{"formula": "rhombohedral Zn2TiSnO6", "sg": "R3, #146", "xc": "PBE0+SOC", "V/N [A^3/atom]": 11}
{"formula": "Rb2AgNbO4", "sg": "I-4", "xc": "MACE-MPA-0 (machine-learned potential)", "V/N [A^3/atom]": 21}
{"formula": "cubic Hf3TaO", "sg": "Pm-3m, #221", "xc": "OFR2", "V/N [A^3/atom]": 17}
{"formula": "YSH", "sg": "P-6m2", "case": "-0.8% biaxial strain in the (11-20) plane", "xc": "PBEsol", "V/N [A^3/atom]": 14}
{"formula": "rhombohedral MgPb3SnS5", "sg": "R3m, #160", "case": "uniaxial [0001] strain of -2.4%", "xc": "HSE06", "V/N [A^3/atom]": 24}
{"formula": "cubic Co3Ni", "sg": "Pm-3m, #221", "xc": "revTPSS", "V/N [A^3/atom]": 10}
{"formula": "trigonal AcCuTeO6", "sg": "P312, #149", "xc": "SevenNet-l3i5+D3(BJ) (machine-learned potential)", "V/N [A^3/atom]": 14}
{"formula": "fluorite-type CoSi2", "sg": "Fm-3m, #225", "xc": "HISS", "V/N [A^3/atom]": 12, "expt.": "volume 12.87 Å³/atom (diffraction)"}